Computed values

## La2ScAg3 in P4/mmm
HSE results
bulk modulus: 57 GPa

## Cd2HgS2Te in No. 156
GGA-PBEsol results
bulk modulus: 52 GPa

## Mg2GeO4 in I-42m
HSE results
bulk modulus: 89 GPa
experiment: Mg2GeO4 (Pnma): bulk modulus 124.6 GPa (powder, synchrotron XRD in a diamond-anvil cell)

## InNY3 in No. 221
PET-OMat-S (machine-learned potential) results
bulk modulus: 86 GPa

## Au8NbPt2Ta in No. 12
PET-OMat-S (machine-learned potential) results
bulk modulus: 163 GPa

## TaNb2 in Cmmm
PET-OMat-S (machine-learned potential) results
bulk modulus: 174 GPa

## Mg2NiCu3 in R-3m
HSE results
bulk modulus: 96 GPa

## Br6CdGaRb in No. 149
GGA-PBEsol results
bulk modulus: 15 GPa

## CoRuSc4 in No. 97
GGA-PBEsol results
bulk modulus: 98 GPa

## Cu4PbS6Sn in No. 8
GGA-PBEsol results
bulk modulus: 74 GPa

## GeTiZr in No. 189
GGA-PBEsol results
bulk modulus: 141 GPa

## C4Ti4Zr in No. 87
GFN1-xTB (tight binding) results
bulk modulus: 216 GPa

## antifluorite Na2S in Fm-3m
PET-OMAD-S (machine-learned potential) results
bulk modulus: 28 GPa
experiment: bulk modulus 49.4 GPa (antifluorite, isothermal, literature value used as model input)

## AlInLi2Se4 in No. 82
HISS results
bulk modulus: 39 GPa

## B2GaNSb2 in No. 156
PET-OMAD-S (machine-learned potential) results
bulk modulus: 101 GPa

## SbScSe in No. 129
GGA-PBEsol results
bulk modulus: 61 GPa

## AgYZn4 in No. 191
MACE-MPA-0 (machine-learned potential) results
bulk modulus: 66 GPa

## AsCdGaS in No. 160
DFT-LDA results
bulk modulus: 72 GPa

## MoNZr in No. 129
HSE results
bulk modulus: 269 GPa

## Cd3S5SeZn3 in No. 156
PET-OMAD-S (machine-learned potential) results
bulk modulus: 64 GPa

## C5Si2TiV2 in No. 156
PET-MAD-S 1.6 (machine-learned potential) results
bulk modulus: 199 GPa

## Cd7MgSSe7 in No. 156
GGA-PBEsol results
bulk modulus: 52 GPa

## CdSe in No. 36
GGA-PBEsol results
bulk modulus: 52 GPa
experiment: CdSe (wurtzite, P63mc): bulk modulus 53 GPa

## LaGaOSeS in P21/m
GGA-PBEsol results
bulk modulus: 80 GPa

## AuCu2In in P4/mmm
PET-MAD-S 1.6 (machine-learned potential) results
bulk modulus: 112 GPa

## Al2GaIn3N6 in No. 12
PET-OMat-S (machine-learned potential) results
bulk modulus: 189 GPa

## AsBeLi in No. 194
PET-OMat-S (machine-learned potential) results
bulk modulus: 50 GPa

## GeSi5Sn2 in No. 111
HISS results
bulk modulus: 83 GPa

## MoRu2W in No. 47
PET-OMat-S (machine-learned potential) results
bulk modulus: 276 GPa

## CdNaP in No. 194
PET-OMat-S (machine-learned potential) results
bulk modulus: 30 GPa

## CGe2Pb5 in No. 121
PET-MAD-S 1.6 (machine-learned potential) results
bulk modulus: 49 GPa

## AlBaPd2 in No. 59
PET-OMat-S (machine-learned potential) results
bulk modulus: 46 GPa